Simulation summary

r²SCAN predicts that ZrSnO4 in Cmmm has a formation energy of -2.76 eV/atom. r²SCAN+rVV10 gives CsAg5Te3 in P42/mnm a formation energy of -0.35 eV/atom. r²SCAN predicts that tetragonal K₂La₂Ti₃O₁₀ in I4/mmm has a formation energy of -3.32 eV/atom. r²SCAN gives orthorhombic germanium dioxide in Ama2 a formation energy of -1.74 eV/atom. Experimentally, GeO2 (P3121) has a formation enthalpy of -550 kJ/mol, or -1.9 eV/atom (298 K, thermochemical tables).